Zr2TiCo6Ge3 [Immm]
functional: DFT-r2SCAN
formation energy: -0.46 eV per atom

Mg2Y3Sc [P4/mmm]
functional: DFT-PBEsol
remark: without LO-TO splitting
highest zone-center phonon frequency: 226 cm⁻¹

cubic potassium tantalate, +1.5% biaxial strain in the (110) plane
functional: DFT-PBEsol
energy relative to the unstrained cell: 6.671 meV/atom
mean in-plane stress, positive in tension: 5.734 GPa

TiO [P-62m], -2.4% biaxial strain in the (10-10) plane
functional: DFT (LDA)
volume: 9.5 Å³ per atom
experimental value: unstrained TiO (Fm-3m): volume 9.89 Å³/atom (diffraction)

W3Ge5As [C2]
functional: PET-MAD-S 1.6 (machine-learned potential)
volume: 15.0 Å³ per atom

hexagonal Au$_{2}$Zn$_{4}$GeSi [No. 187]
functional: MACE-MPA-0 (machine-learned potential)
elastic constant C11: 88.89 GPa
elastic constant C12: 116.3 GPa
elastic constant C13: 60.28 GPa
elastic constant C33: 144.9 GPa
elastic constant C44: 8.44 GPa

RuIrGeSi [P4mm]
functional: DFT-r2SCAN
density of states within about 0.2 eV of the Fermi level: 0.420 states/eV per atom
mean Fermi velocity: 5.450 10⁵ m/s
Drude plasma energy (mean over directions): 5.922 eV
Drude plasma energy (in the basal plane): 6.125 eV
Drude plasma energy (along c): 5.494 eV
resistivity times mean free path, ρλ (mean over directions): 10.34 10⁻¹⁶ Ω m²

tetragonal ScRhAu$_{2}$ [No. 139]
functional: PBEsol+DMFT
largest lasting moment of a d shell in the paramagnet: 0.035 μB
largest instantaneous moment of a d shell: 1.133 μB
mass enhancement of the quasiparticles: 1.066

Ba2CdSeO6 [Fm-3m]
functional: DFT-r2SCAN
mean electron effective mass: 0.20 electron masses

hexagonal YHf$_{2}$B$_{6}$ [No. 191]
functional: PET-OMat-S (machine-learned potential)
formation energy: -0.85 eV per atom

monoclinic Cs$_{3}$RbAu$_{2}$P$_{2}$ [No. 6]
functional: DFT-PBEsol
mean electron effective mass: 0.38 electron masses

monoclinic BF$_{2}$ [No. 14], at 2 GPa
functional: r2SCAN+D3(BJ)
lattice constant a: 4.511 Å
lattice constant b: 6.153 Å
lattice constant c: 6.150 Å
density: 2.354 g/cm³
mean distance to the nearest neighbour: 1.321 Å
shortest distance from F to its first shell of neighbours: 1.318 Å
experimental value: BF2 (P21/c): a = 4.826 Å (single crystal, single-crystal X-ray diffraction, on the paper's own axes); BF2 (monoclinic, P21/c) at ambient pressure: density 1.92 g/cm³ (calculated from unit cell)